Computed values

Within r2SCAN, the Ag3CuIn3 (10-11) surface in P6_3/mmc (7.6 Å film) is found to have a surface energy of 0.75 J/m2. the Sr4Mg3Zn2 (1 1 0) surface in C2/m (17.0 Å film) was studied in SG4, where its density of states within about 0.2 eV of the Fermi level equals 0.902 states/eV per atom. Within HSE06, substitutional Bi on the Mg site (Bi_{Mg}) in tetragonal MgF2 (1 in 8) is found to have a lattice constant a of 4.749 Å, a lattice constant c of 3.208 Å, a mean distance from the doped site to its 6 nearest neighbours of 2.367 Å and a change in volume per atom of 9.922 %. Cd3HgSeS3 in Amm2 was studied in WC, where its calculated band gap equals 0.44 eV. Within r2SCAN, the Ti2Nb3N5 (1 1 0) surface in I4/mmm (4.3 Å film) is found to have a work function of 2.73 eV. Au substituting for Mo in ZrMo2O8 in P-3m1 (16.7% Au) was studied in rev-vdW-DF2, where its net spin moment of the cell equals 1 μB and its largest spin moment on one atom equals 0.272 μB. Substitutional Ba on the Y site (Ba_{Y}) (site 2 of 2) in h-YInO3 (1 in 6) was studied in HSE06, where its calculated widest gap near the Fermi level equals 3.233 eV, its calculated gap between filled and empty levels equals 0.000 eV, its net spin moment of the cell equals 1 μB and its largest spin moment on one atom equals 0.100 μB. In the lab, undoped YInO3 (P63cm) shows a band gap of 3.8 eV (powder, diffuse reflectance edge). Within MACE-MPA-0 (machine-learned potential), the Zr2Ni4GaSb (10-10) surface in P-3m1 (3.6 Å film) is found to have a surface energy of 2.19 J/m2. Within r2SCAN+D3(BJ), substitutional Cd on the In site (Cd_{In}) (11-fold site) in Cu2In3 in P-3m1 (1 in 18) is found to have a substitution energy of -0.19 eV. CsBrF6 in R-3 was studied in G0W0+BSE, where its binding energy of the lowest direct exciton equals 2.939 eV, its energy of the lowest bright exciton equals 4.821 eV and its refractive index at 589 nm with excitons equals 1.565. Within PBEsol, the Pb2SnSTe2 (11-20) surface in P3m1 (6.6 Å film) is found to have an ionization energy of 4.47 eV. Within BEEF-vdW, AgInGa5 in P4/mmm is found to have a density of states within about 0.4 eV of the Fermi level of 0.382 states/eV per atom. Within TASK, Ru substituting for W in scheelite-type BaWO4 in I41/a (25% Ru) is found to have a net spin moment of the cell of 2 μB and a largest spin moment on one atom of 1.149 μB. A neutral Si antisite on the Zn site (Si_{Zn}) (4-fold site) in Sr2Zn3Al4Si in P-4m2 (30-atom cell, from the pure elements) was studied in PBEsol, where its defect formation energy equals 0.01 eV. Within r2SCAN, Cu2Ga4P2Se3S in C2 is found to have a mean electron mass of 0.12 m_e. Within rigid-ion Morse (force field), Mg2GeSi2O8 in C2/m is found to have a shear modulus (Hill average) of 82.91 GPa, a Young's modulus (Hill average) of 207.1 GPa, a Poisson's ratio (Hill average) of 0.249, a longitudinal speed of sound in a polycrystal of 8.154 km/s, a transverse speed of sound in a polycrystal of 4.714 km/s and an elastic Debye temperature of 712.5 K. A neutral Ni antisite on the Ag site (Ni_{Ag}) in Ni4AgAl5 in P4/mmm (40-atom cell) was studied in HSE12s, where its density of states within about 0.4 eV of the Fermi level equals 0.252 states/eV per atom. Within r2SCAN, substitutional W on the Hf site (W_{Hf}) (next to 6 C) in HfZrCN in P3m1 (1 in 8) is found to have a density of states within about 0.4 eV of the Fermi level of 0.270 states/eV per atom. The (100) surface of Ru2Rh3Pt4 in C2/m (10.9 Å film) was studied in HISS, where its work function equals 5.16 eV. Within r2SCAN+D4, the AgHg2BSe4 (1 0 0) surface in I-4 (8.6 Å film) is found to have an ionization energy of 5.07 eV. Within HSE06, a neutral vacancy on the Au sublattice (V_{Au}) (next to 8 Au and 4 Cu) in Au4Cu in I4/mmm (25-atom cell) is found to have a density of states within about 0.4 eV of the Fermi level of 0.222 states/eV per atom. Within ωB97X, substitutional Nb on the Ti site (Nb_{Ti}) in BaSrTiSe4 in P2_1/m (1 in 4) (remark: doubtful) is found to have a calculated widest gap near the Fermi level of 6.414 eV. Within r2SCAN+D3(BJ), substitutional Bi on the Sn site (Bi_{Sn}) (site 2 of 2) in ZrNbSn2S8 in Pm (1 in 8) is found to have a substitution energy of 0.40 eV. Within r2SCAN, the Mg5Hf3 (1 1 0) surface in P4/mmm (11.0 Å film) is found to have a work function of 3.80 eV.